First-principles data

HSE06+D3 run on CaZnAsI in R-3m finished: V/N = 27.8 Å3/atom
PET-OMAD-S (machine-learned potential) run on CuAl2-type NiTa2 finished: V/N = 15.2 Å3/atom [measured: volume = 15.55 Å³/atom (diffraction)]